Calculated properties

1. Cu3Au-type Mn3Pt, -1.2% uniaxial strain along [110]: mBEEF calculated bandgap 0.0 eV; vs measured: unstrained Mn3Pt (cubic L1_2, Pm-3m): band gap = 0 eV (metallic, no gap)
2. Rh-Ni-Al compound RhNi3Al4 (space group No. 229): HSE06 hybrid DFT calculated bandgap 0.0 eV
3. Ti2CuAl3 (space group Cmmm), on the lattice of Ti2PtAl3: HISS calculated bandgap 0.0 eV
4. GdAgTe2 (space group P-421m): r2SCANh calculated bandgap 1.7 eV
5. antifluorite distrontium silicide, -0.8% biaxial strain in the (001) plane: HSEsol calculated bandgap 0.7 eV
6. SiS2-type beryllium chloride: r2SCAN+rVV10 calculated bandgap 7.0 eV
7. Ni5SiAs (space group No. 123), +0.5% uniaxial strain along [001]: HSE06 hybrid DFT calculated bandgap 0.0 eV
8. Na2LuScSeS3 (space group No. 6): r2SCAN meta-GGA calculated bandgap 2.1 eV